Simulation summary

Within DFT-PBEsol, Cd2Bi2S4IBr (space group Cm) is found to have an orientationally averaged effective hole mass (harmonic average) of 1.101 m0.
germanium(II) sulfide (GeS) (space group F-43m) was studied in vdW-DF-C09, where its energy difference ΔE vs. the rock salt (B1) structure equals 413.6 meV/atom.
Mn₂Cd₂SeTe₃ (space group P3m1) was studied in SevenNet-l3i5 (machine-learned potential), where its C44 equals 6.90 GPa, its isotropic Poisson ratio (VRH) equals 0.400, its polycrystalline P-wave velocity equals 3.094 km/s, its speed of sound (shear waves, polycrystal) equals 1.263 km/s and its θ_D from elastic constants equals 144.8 K.
Ni₃LaBa₂O₇ (space group Pmmm) was studied in DFT-PBE, where its calculated E_gap equals 0.00 eV.
Within TASK, Ti₂SrPbO₆ (space group Fm-3m) is found to have a calculated direct gap E_g,dir of 2.771 eV.
Within DFT-PBE, SnCSi2O8 (space group C2) (at 2 GPa) is found to have a first-shell Si bond distance (max.) of 1.654 Å and a volumetric change of -5.131 %.
Ba₃SeTe₂ (space group P-6m2) was studied in DFT (LDA), where its average electron effective mass equals 0.52 m0.
InBa₂SbSe₅ (space group Cmc2₁) ([001] axis strained uniaxially by +1.5%) was studied in DFT-PBEsol, where its length of lattice vector a equals 4.262 Å, its b-axis length equals 18.81 Å, its unit-cell parameter c equals 13.20 Å, its mass density equals 5.690 g/cm³, its mean nearest-neighbor separation equals 2.775 Å and its min. In–1NN distance equals 2.557 Å. As measured, InBa2SbSe5 (Cmc21) has a = 4.305, b = 18.968, c = 13.034 Å (153 K, X-ray diffraction, on the paper's own axes). As measured, unstrained InBa2SbSe5 (orthorhombic) has a density of 5.65 g/cm³ (153 K, calculated from X-ray cell).
Within DFT-PBE, iron monoaluminide (FeAl) (space group Pm-3m) (under biaxial strain of +2% in the (110) plane, other dimensions fixed) is found to have a net magnetic moment μ of 0.36 Bohr magnetons per atom.
Within DFT-PBEsol, lead metastannate (PbSnO₃) (space group P4mm) (at a pressure of 4 GPa) is found to have a mass density of 9.324 g/cm³, a mean nearest-neighbor separation of 2.122 Å and a minimum distance from Pb to any other atom of 2.568 Å. In the lab, PbSnO3 (phase not stated) at ambient pressure shows a density of 8.1 g/cm³.
TiInCN (space group P4/mmm) was studied in AM05, where its ΔE_f equals -0.01 eV/atom.
ordered PbTe₀.₅S₀.₅ (space group R-3m) (biaxially strained by -1.5% in the (0001) plane) was studied in DFT-PBE, where its E(ε) − E(0) equals 3.062 meV/atom and its mean biaxial stress (tension positive) equals -1.057 GPa.
HfW4C5 (space group R-3m) was studied in PET-OMat-S (machine-learned potential), where its V/N equals 10.9 A^3/atom.
Cr₃Li₂TeO₈ (space group R-3m) (biaxially strained by +0.75% in the (10-10) plane) was studied in mBJ, where its net magnetic moment μ equals 0.57 Bohr magnetons per atom.
Within DFT-PBE, Cd₂Rh (space group P4/mmm) (biaxially strained by -0.8% in the (001) plane) is found to have a density of states within about 0.2 eV of the Fermi energy of 0.332 states/eV per atom and a mean Fermi velocity ⟨v_F⟩ of 7.835 10⁵ m/s.
CdZnSSe (space group Cm) (+3% biaxial strain in the (010) plane, other dimensions held) was studied in PET-MAD-S 1.6+D3(BJ) (machine-learned potential), where its E(ε) − E(0) equals 17.88 meV/atom and its mean biaxial stress (tension positive) equals 3.835 GPa.
Within PET-OMat-S (machine-learned potential), Ba2CeCrS6 (space group P4/mmm) is found to have a Hill-averaged shear modulus G_H of 22.04 GPa, a Hill-averaged Young's modulus of 57.94 GPa, a C11 of 97.49 GPa, a C12 of 29.04 GPa, a C13 of 24.74 GPa and a C33 of 117.8 GPa.
Within DFT-PBE, NiPtRu₂ (space group P2/m) (at a pressure of 12 GPa) is found to have a length of lattice vector a of 4.538 Å, a b-axis length of 2.657 Å, a unit-cell parameter c of 4.588 Å, a mass density of 14.47 g/cm³, a mean nearest-neighbor separation of 2.629 Å and a min. Ni–1NN distance of 2.629 Å.
Within rVV10, molysite (iron trichloride) (space group R-3) is found to have a calculated E_gap of 0.63 eV.
tungsten(IV) sulfide (WS₂) (space group P-3m1) was studied in DFT (LDA), where its bulk modulus B_0 equals 66 GPa. When WS2 (P63/mmc) is measured, the bulk modulus is 61 GPa.
V₂CoSe₄ (space group C2/m) (uniaxial strain ∥ [100]: +2%, transverse dimensions constant) was studied in DFT-r2SCAN, where its mean nearest-neighbor separation equals 2.426 Å, its min. Co–1NN distance equals 2.415 Å and its first-shell Co bond distance (max.) equals 2.477 Å.
cobaltous sulfide (CoS) (space group P6₃/mmc) (at a pressure of 2 GPa) was studied in DFT-PBEsol (remark: doubtful), where its mean Fermi velocity ⟨v_F⟩ equals 3.007 10⁵ m/s.
Co2Ni2Cu4Al7 (space group P3m1) was studied in DFT-PBE, where its net magnetic moment μ equals 0.23 Bohr magnetons per atom.
SiPS3 (space group Pc) was studied in vdW-DF2, where its average electron effective mass equals 0.74 m0.
Within PBE+D3, AlGa₂B₃N₆ (space group P3m1) is found to have a calculated E_gap of 0.00 eV.
Within DFT (LDA), scandium(III) nitride (ScN) (space group P6₃/mmc) is found to have a V/N of 12.9 A^3/atom. As measured, ScN (Fm-3m) has a volume of 10.94 Å³/atom (diffraction).
FeAu₂ScO₄ (space group C2/m) (biaxially strained by +1% in the (001) plane) was studied in vdW-DF-cx, where its largest local magnetic moment (spin contribution) equals 3.856 Bohr magnetons.
Within optB88-vdW, TiZrHf₂N₄ (space group P2/m) (under biaxial strain of +2% in the (001) plane, other dimensions fixed) is found to have a density of states within about 0.2 eV of the Fermi energy of 0.383 states/eV per atom.
Ti₂HfO₆ (space group C222) (using the GeTi₂O₆ cell parameters) was studied in DFT-PBE, where its min. optical phonon freq. at Γ (imag. as negative) equals -142.1 cm^-1 and its average high-frequency dielectric constant equals 3.288.
Within PBE+U, Ga₃CoO₆ (space group R3) is found to have a V/N of 9.8 A^3/atom.
Within DFT-PBEsol, lead zirconate titanate 50/50 (Pb₂ZrTiO₆) (space group Pmm2) is found to have a ΔE_f of -2.47 eV/atom.
Within DFT-r2SCAN, PtAgMg₂ (space group Fm-3m) (at a pressure of 8 GPa) (remark: doubtful) is found to have a mean Fermi velocity ⟨v_F⟩ of 11.16 10⁵ m/s.